DFT results

Formula; Space group; System; Theory; Remark; Result; measured
AgB8Hf2In5O24; R-3; -; r²SCAN; -; "density ρ 5.81 g cm⁻³; decomposition energy (negative if stable) 21 meV per atom; cohesive energy per atom 6.10 eV/atom"; -
BrPS2Zn4; Pmn2_1; -; r²SCAN; -; net magnetic moment μ 0.00 Bohr magnetons per atom; -
YZr2N3; P-3m1; -; r²SCAN; -; compression modulus 231 GPa; -
AlGe2Se3Zr3; Pmmn; -; r²SCAN; -; ΔEf -1.15 eV/atom; -
AlF3; P2_1/m; -; HSE; -; computed direct gap Eg^dir 10.20 eV; AlF3 (R-3c): band gap = 11.0 eV (approximate value)
B27CsHf12; P6/mmm; -; r²SCAN; -; V/N 10.7 Å³/atom; -
LiNbSSe (10-11) surface; P6_3mc; -; r2SCAN+rVV10; may be polar; surface energy γ 1.27 J/m2; -
NaSn2O3(OH)3; Cm; -; r2SCAN+rVV10; -; "modulus of elasticity in shear 35 GPa; Young's modulus of elasticity 94 GPa"; -
HgLi2S6SnZn2; P-4; -; r²SCAN; -; "modulus of elasticity in shear 21 GPa; Young's modulus of elasticity 55 GPa"; -
Ca2F6Sr; P-6; -; r2SCAN+rVV10; -; "modulus of elasticity in shear 48 GPa; Young's modulus of elasticity 124 GPa"; -
NiPr2Sn6; Cmmm; -; r²SCAN; -; "modulus of elasticity in shear 39 GPa; Young's modulus of elasticity 98 GPa"; -
Bi2O3; P4/nmm; -; r2SCAN+D4; -; computed direct gap Eg^dir 0.81 eV; Bi2O3 (β, tetragonal, P-421c): band gap = 2.58 eV
CrO25Si11; P1; -; r²SCAN; -; V/N 16.1 Å³/atom; -
Ag3Pd2; Immm; -; RPBE; on (001); "E_pzc from RPBE -0.58 V; areal double-layer capacitance Cdl from DFT-RPBE 17.7 μF/cm²"; -
Cu2Li4PSb; Pmn2_1; -; r²SCAN; -; net magnetic moment μ 0.00 Bohr magnetons per atom; -
O4ReSr; Cmcm; -; HSE; -; "density ρ 6.82 g cm⁻³; decomposition energy (negative if stable) 72 meV per atom"; -
HfGe11S24; P2; -; r2SCAN+rVV10; -; compression modulus 25 GPa; -
AlGa3Li4N8Sr4; P-1; -; an estimate of Ce³⁺'s light (r2SCAN+U ΔSCF and a learned potential's force constants, scaled to measurement); -; estimated Ce³⁺ 5d–4f photoluminescence (PL) energy 1.61 eV; -
BaFe2N4Sr2; Pnnm; -; r²SCAN; -; V/N 18.7 Å³/atom; -
Se2Sn; Pnma; -; r2SCAN+rVV10; -; V/N 26.2 Å³/atom; Se2Sn (P-3m1): volume = 25.64 Å³/atom (diffraction)
Ca4O9Ta2; P-3c1; -; G₀W₀@r2SCAN (with r2SCAN's spin-orbit coupling added); -; "computed minimum direct band gap (G0W0+SOC) 6.99 eV; computed energy of the minimum direct gap above Eg in G₀W₀ with SO coupling 0.00 eV"; -
Ho2N2Yb; P-3m1; -; r2SCAN+D4; "4f moments left out; the magnetic order is undecided"; "largest site-resolved magnetic moment 0.25 μ_B; μ_0M_s 0.02 T; energy of the lowest non-ferromagnetic order relative to the ferromagnetic state 1 meV per magnetic atom"; -
Ca3In2S4; P-3m1; -; r2SCAN+rVV10; -; V/N 23.9 Å³/atom; -
O25TiV9; P-1; -; HSE; -; "density ρ 3.06 g cm⁻³; decomposition energy (negative if stable) 63 meV per atom"; -
Au31NiP28PbSb4Tl15; Pm; -; DFT-LDA; -; "density ρ 10.88 g cm⁻³; decomposition energy (negative if stable) 41 meV per atom; total density of states (TDOS) at EF 0.29 per eV per atom"; -
Hf3O15Zr5; P1; -; r²SCAN; -; "modulus of elasticity in shear 88 GPa; Young's modulus of elasticity 225 GPa"; -
GeHf3Si5 (031) surface; F222; -; r²SCAN; -; workfunction 4.10 eV; -
BLa3Sb (110) surface; Pm-3m; -; r²SCAN; -; workfunction 2.14 eV; -
Ba8Zr3Ta4O24; P-3m1; -; r2SCAN (on a learned potential's structures, which DFT didn't relax again where its forces were small, with any size correction from that potential's own relaxations); -; interstitial Cu migration barrier along the lowest-energy path 1.43 eV; -
As3Cs3Mg2Zn; C2/m; -; HSE; -; computed band gap 1.47 eV; -
GaSbO4; Pnc2; -; HSE; -; "computed direct gap Eg^dir 3.30 eV; computed Eg^SOC 3.30 eV"; -
Si2O3Se; Ima2; (001) surface; r²SCAN; -; surface energy γ 0.98 J/m2; -